Calculations on hexagonal Y10Ge3Bi3 (space group P-62m) with DFT-r2SCAN yield a wavelength (dip in reflectance) of 540 nm and a reflectance (dip in reflectance) of 40 %.

With r²SCAN+rVV10, we obtain for monoclinic Li3YPu2Te6 (space group C2/m) a calculated least direct gap of 0.62 eV and a calculated band gap with spin-orbit coupling of 0.58 eV.

With DFT-r2SCAN, we obtain for orthorhombic AlVO4 (space group Pnc2) a bulk over shear modulus of 2.22, a longitudinal sound speed of 8.97 km/s, a transverse sound speed of 4.76 km/s, a mean sound speed of 5.32 km/s, a Debye temperature of 756 K and a minimum lattice thermal conductivity of 2.3 W/(m K).

Calculations on rhombohedral Sr2Ag5Zn12 (space group R-3m) with DFT-r2SCAN yield a states at the Fermi level of 0.38 per eV per atom.

Calculations on orthorhombic SrGe2B2O8 (space group Pnma) with DFT-r2SCAN yield an electron mass (along b) of 0.51 m_e, an electron mass (along c) of 0.53 m_e and an electron mass (along a) of 0.57 m_e.

With DFT-r2SCAN, we obtain for hexagonal Hf4C2BiAs (space group P-6m2) a bulk modulus of 151 GPa.

With DFT-r2SCAN, we obtain for the 193Ir Mössbauer spectrum of TiFeIrAl (space group F-43m) an isomer shift against Ir metal (Ir) of 1.02 mm/s and a quadrupole splitting (Ir) of 0.00 mm/s.

Calculations on triclinic Ag2AsCl5 (space group P1) with r²SCAN+rVV10 yield a mean electron mass of 1.20 electron masses.

With DFT-r2SCAN, we obtain for orthorhombic CaPd3O6 (space group Cmmm) a gap slope with pressure of 10.6 meV/GPa, a calculated gap slope with log volume of -1.96 eV, a calculated least direct gap slope with log volume of -2.12 eV and a hydrostatic bulk modulus of 184 GPa.

Calculations on orthorhombic LaGa2Al (space group Cmcm) with DFT-r2SCAN yield a width of hyperbolic range of 0.00 eV and a mean interband ε2 from 800 to 2500 nm of 39.

Calculations on monoclinic NaSrPS4 (space group P2_1/m) with r²SCAN+rVV10 yield an electron density of states mass of 0.96 m_e, an effective density of conduction states at 300 K of 2.4e+19 per cm³, a distance to the next conduction band of 0.48 eV, a hole mass of 1.1 m_e, a hole density of states mass of 3.4 m_e and an effective density of valence states at 300 K of 1.5e+20 per cm³.

Calculations on monoclinic Sc3Fe2Sn4 (space group C2/m) with DFT-r2SCAN yield a nearest neighbours (Fe–Fe) of 2.52 Å, a nearest neighbours (Fe–Sn) of 2.63 Å, a nearest neighbours (Sc–Fe) of 2.71 Å and a nearest neighbours (Sc–Sn) of 2.96 Å.

With DFT-r2SCAN, we obtain for hexagonal RaTiSi3O9 (space group P-6c2) a mean Bader basin volume (Ra) of 29.5 Å³, a mean Bader basin volume (Ti) of 6.7 Å³, a mean Bader basin volume (Si) of 2.8 Å³ and a mean Bader basin volume (O) of 16.0 Å³.

Calculations on orthorhombic SrZnIn2 (space group Cmcm) with DFT-r2SCAN yield an electrons per atom (filled shells, Zn 3d) of 10, a band centre from the Fermi level (filled shells, Zn 3d) of -7.71 eV, an electrons per atom (filled shells, In 5s) of 1.5, a band centre from the Fermi level (filled shells, In 5s) of -5.42 eV, an electrons per atom (filled shells, In 5p) of 2.7 and a band centre from the Fermi level (filled shells, In 5p) of -2.58 eV.

With DFT-r2SCAN, we obtain for monoclinic Sr2Mg3Rh2 (space group C2/m) a mean Bader basin volume (Sr) of 21.7 Å³, a mean Bader basin volume (Mg) of 12.0 Å³ and a mean Bader basin volume (Rh) of 44.5 Å³.

With DFT-r2SCAN, we obtain for orthorhombic Sc6PdZn5 (space group Cmmm) a permittivity at 633 nm (ε1) of -0.10 and a permittivity at 633 nm (ε2) of 14.

Calculations on trigonal NiTiAsO6 (space group P-31c) with r²SCAN+U yield a shear modulus of 81.4 GPa, a Young's modulus of 210 GPa, a Poisson ratio of 0.29, a density of 5.08 g/cm³, a hydrostatic bulk modulus of 158 GPa and a universal anisotropy index of 0.22.

With DFT-HSE06, we obtain for Cs2KPaSe4 (space group P2/m) a calculated least direct gap of 2.44 eV, a calculated band gap with spin-orbit coupling of 1.99 eV and a calculated least direct gap with spin-orbit coupling of 2.23 eV.

With DFT-r2SCAN, we obtain for orthorhombic Ta3B4 (space group Immm) an energy of formation of -0.83 eV per atom.

With DFT-r2SCAN, we obtain for tetragonal TiS (space group I4_1md) a volume of 14.8 Å³ per atom. When TiS (R-3m) is measured, the volume is 14.86 Å³/atom (diffraction).

Calculations on monoclinic RuRhPt6 (space group C2/m) with DFT-r2SCAN yield a mean spins with what they induce (Ru) of 1.72 μB and a mean spins with what they induce (Rh) of 1.11 μB.

With DFT-r2SCAN, we obtain for cubic YMgPdPt (space group F-43m) a volume of 18.8 Å³ per atom.

With DFT-HSE06, we obtain for orthorhombic AgSnAsS4 (space group Imma) a calculated band gap of 0.96 eV.

Calculations on trigonal Ba2CaSn6 (space group P-3m1) with DFT-r2SCAN yield a colour CIELAB (L*) of 81, a colour CIELAB (a*) of -1, a colour CIELAB (b*) of -1 and a colour CIELAB (C*) of 2.